DFT results

| Compound | Symmetry | System | Functional | Result | experiment |
|---|---|---|---|---|---|
| trigonal NbWSi3C5 | P3m1 | - | LDA | N(E) within ~0.2 eV of E_F 0.320 states/eV per atom | - |
| hexagonal AlCu7 | P-6m2 | - | GGA-PBEsol | N(E) within ~0.2 eV of E_F 0.258 states/eV per atom | - |
| orthorhombic WMo2O6 | C222 | - | GGA-PBEsol | N(E) within ~0.2 eV of E_F 0.643 states/eV per atom | - |
| monoclinic In4SbTe3S | Cm | - | GAM | N(E) within ~0.2 eV of E_F 0.260 states/eV per atom | - |
| hexagonal Co4RhNi | P-6m2 | - | GGA-PBEsol | N(E) within ~0.2 eV of E_F 1.014 states/eV per atom; spin polarisation of the electronic states near the Fermi level -27.70 %; largest single-site spin moment (m_max) 1.705 Bohr magnetons; magnetocrystalline anisotropy energy (MAE, easy axis positive) 0.041 meV per atom; magnetocrystalline anisotropy energy per unit volume (positive values favor an easy axis) 0.592 MJ/m³; orbital part of the moment on the most strongly magnetic element 0.075 Bohr magnetons | - |
| tetragonal Ca2AuCu4As3 | P-4m2 | - | LAK | N(E) within ~0.2 eV of E_F 0.281 states/eV per atom | - |
| Co4Cu3Al | Cm | - | r²SCAN | N(E) within ~0.2 eV of E_F 0.648 states/eV per atom; spin polarisation of the electronic states near the Fermi level -52.94 %; largest single-site spin moment (m_max) 1.803 Bohr magnetons | - |
| Mn2AlB2 MAB phase | Cmmm | +2.4% (001) biaxial strain | GGA-PBEsol | N(E) within ~0.2 eV of E_F 0.568 states/eV per atom; spin polarisation of the electronic states near the Fermi level 13.45 %; largest single-site spin moment (m_max) 0.467 Bohr magnetons; energy difference ΔE with respect to the unstrained lattice 16.59 meV per atom; avg. in-plane stress (+ = tension) 11.71 GPa | unstrained Mn2AlB2 (Cmmm): ordered moment = 0.71 μB (for Mn, 1.6 K, neutron powder diffraction) |